Within PBEsol, monoclinic In₃GaAl₄P₆As₂ in Pm is found to have a mean atomic volume of 22.8 Å³ per atom. orthorhombic In₄GaP₂As₃ in Imm2 was studied in PET-OMat-S (machine-learned potential), where its mean atomic volume equals 27.1 Å³ per atom. cubic Y₄P₂S₃ in P4̄3m was studied in PBE, where its mean atomic volume equals 29.5 Å³ per atom. Hf2SiGeO8 in Cmmm was studied in r2SCAN, where its mean atomic volume equals 10.5 Å³ per atom. anti-CdCl2-type dicesium oxide was studied in r2SCAN, where its mean atomic volume equals 34.4 Å³ per atom. In the lab, Cs2O (R-3m) shows a volume of 33.10 Å³/atom (diffraction). trigonal InGaSb₂ in P3m1 was studied in PET-MAD-S 1.6+D3(BJ) (machine-learned potential), where its mean atomic volume equals 31.4 Å³ per atom. tetragonal YCuAs₂ in P4/nmm was studied in PBEsol, where its mean atomic volume equals 18.1 Å³ per atom. Experiment gives YCuAs2 (P4/nmm) a volume of 18.67 Å³/atom (293 K, diffraction). monoclinic Be₅ZnO₆ in Cm was studied in MACE-MPA-0 (machine-learned potential), where its mean atomic volume equals 7.9 Å³ per atom. rhombohedral ScInGa₂O₆ in R3 was studied in PBE, where its mean atomic volume equals 11.4 Å³ per atom. Within optB88-vdW, chalcopyrite magnesium silicon arsenide is found to have a mean atomic volume of 24.0 Å³ per atom. Within PBE, trigonal titanium(IV) oxide (TiO₂) in P3₁21 is found to have a mean atomic volume of 20.1 Å³ per atom. In experiments on TiO2 (P42/mnm), the volume is 10.40 Å³/atom (diffraction). orthorhombic PtNiAlAs in Pmn2₁ was studied in PBE, where its mean atomic volume equals 15.2 Å³ per atom. rhombohedral Zn₂ScGa₃O₈ in R3̄m was studied in r2SCAN+D3(BJ), where its mean atomic volume equals 10.6 Å³ per atom. Within SevenNet-0 (machine-learned potential), tetragonal Ba₆SiGeO₁₀ in I4̄2m is found to have a mean atomic volume of 17.7 Å³ per atom. Within SevenNet-l3i5 (machine-learned potential), orthorhombic hafnium titanate (HfTiO₄) in Pmn2₁ is found to have a mean atomic volume of 19.0 Å³ per atom. Within r2SCAN+D3(BJ)-ATM, tetragonal SnCuO₂ in P4mm (remark: doubtful: it relaxed to a cell whose proportions differ from the given one's by over 8%) is found to have a mean atomic volume of 16.2 Å³ per atom.